We ran PBEsol on a two-dimensional (2D) nanosheet of InGe2SbS5 and found that its me* is 0.22 mₑ. When ordered W0.5Mo0.5Co3 (P-6m2) (under biaxial strain of -0.5% in the (0001) plane) is calculated with PBEsol, the magnetization M is 0.2 Bohr magnetons per atom. When Y2Ge2O7 (C2/m) (in the Y2Si2O7 lattice) is calculated with PBEsol, the ⟨dNN⟩ is 1.810 Å and the average Ge-site bond length (4 nearest neighbors) is 1.732 Å. When CuAu2In3 (P3m1) is calculated with PBE (remark: doubtful: it includes the strain energy of another functional's geometry), the formation energy from the elements is 0.0 eV atom⁻¹. When NbSiC2 (P3m1) (ordered P3m1 structure with 25% unlike-atom pairs) is calculated with PBEsol, the density of states within about 0.4 eV of the Fermi energy is 0.288 states/eV per atom. We ran SCAN on ordered Ta0.5Nb0.5C (R-3m) and found that its density of states within about 0.2 eV of the Fermi energy is 0.337 states/eV per atom and its ⟨vF⟩ is 7.725 10⁵ m/s. When Cs2PtI6 (Fm-3m) (under biaxial strain of +2.4% in the (111) plane) is calculated with r2SCAN, the a is 11.71 Å, the theoretical density is 5.067 g/cm³, the ⟨dNN⟩ is 3.009 Å, the minimum distance from Cs to its nearest neighbors is 4.079 Å, the d_max from Cs to its first coordination shell is 4.193 Å and the strain component in the direction normal to (111) is -1.258 %. In the lab, unstrained Cs2PtI6 (Fm-3m) shows a = 11.37 Å (powder). When a two-dimensional (2D) nanosheet of CdO (both in-plane lattice constants changed by +1.2%) is calculated with HSE06, the electron affinity is 4.1 eV. We ran PBEsol on InGaAlP3 (P3m1) (+2.25% biaxial strain in (11-20), no Poisson relaxation) and found that its calculated Eg is 0.9 eV. We ran SevenNet-l3i5+D3(BJ) (machine-learned potential) on ordered Ca0.5Ba0.5HfO3 (P4/mmm) and found that its Hill shear modulus is 90.34 GPa, its E_Hill is 229.6 GPa, its C11 is 341.4 GPa, its C12 is 83.41 GPa, its C13 is 76.84 GPa and its C33 is 345.4 GPa. When MgZn2O3 (Cm) (under biaxial strain of +1.5% in the (001) plane) is calculated with LDA, the d_max from Mg to its first coordination shell is 1.964 Å and the strain component in the direction normal to (001) is -1.825 %. When Y3GaAl2N6 (P3m1) is calculated with PET-OMat-S (machine-learned potential) (remark: without LO-TO splitting), the top zone-centre optical mode is 763 1/cm. When LuYNi2In (Amm2) (under biaxial strain of +2% in the (100) plane) is calculated with PBEsol, the d_max from Lu to its first coordination shell is 2.843 Å and the strain component in the direction normal to (100) is -1.984 %. We ran SevenNet-0 (machine-learned potential) on Sn2Ge3C7 (P3m1) (remark: doubtful: it relaxed to a cell whose proportions differ from the given one's by over 8%) and found that its C44 is 12.84 GPa, its Hill-averaged Poisson ratio is 0.338, its longitudinal acoustic velocity (polycrystalline average) is 4.471 km s⁻¹, its isotropic aggregate VS is 2.212 km s⁻¹ and its Debye temperature from elastic wave velocities is 318.2 K. We ran LAK on Sr2RhO4 (I4/mmm) (remark: doubtful: it includes the strain energy of another functional's geometry) and found that its formation energy from the elements is -2.3 eV atom⁻¹. We ran rev-vdW-DF2 on ordered W0.5Mo0.5S1.5Se0.5 (P3m1) (under biaxial strain of +2% in the (0001) plane) and found that its me* is 0.43 mₑ.